orthorhombic WB₄ (Immm, orthorhombic), (001) plane strained biaxially by -1.5%; PBEsol; DOS near EF (about ±0.2 eV): 0.086 states/eV per atom; elastic strain energy: 8.497 meV/atom; average in-plane stress (tensile positive): -11.07 GPa
tetragonal ordered Nb₀.₄Ta₀.₆ (I4/mmm, tetragonal), lattice fixed to that of Nb₂W₃; PBEsol; DOS near EF (about ±0.2 eV): 1.273 states/eV per atom
Si2CGe (Pmm2); r²SCAN; DOS near EF (about ±0.2 eV): 0.101 states/eV per atom
B1 GaAs; PBE; DOS near EF (about ±0.2 eV): 0.578 states/eV per atom; mean Fermi velocity ⟨vF⟩: 9.199 10⁵ m/s; GH: 21.85 GPa; aggregate Young's modulus Y (VRH): 59.48 GPa; total energy per atom referenced to the zinc-blende (B3) structure: 322.6 meV/atom; Voigt-Reuss-Hill Poisson ratio ν_VRH: 0.361; vs lab value: GaAs (F-43m): shear modulus 46.6 GPa, Young's modulus 116 GPa, Poisson's ratio 0.23
B20 NiSi, (001) plane strained biaxially by +1.6%; r²SCAN; DOS near EF (about ±0.2 eV): 0.279 states/eV per atom; elastic strain energy: 2.428 meV/atom; average in-plane stress (tensile positive): 2.067 GPa
NaSbTe2 (P4/mmm); BLYP (remark: doubtful); DOS near EF (about ±0.2 eV): 0.489 states/eV per atom
tetragonal La₂NiZnSb₄ (P4̄m2, tetragonal), (110) plane strained biaxially by -0.8%; revTPSS; DOS near EF (about ±0.2 eV): 0.313 states/eV per atom
tetragonal Ag₆InAu (P4/mmm, tetragonal); PBEsol; DOS near EF (about ±0.2 eV): 0.271 states/eV per atom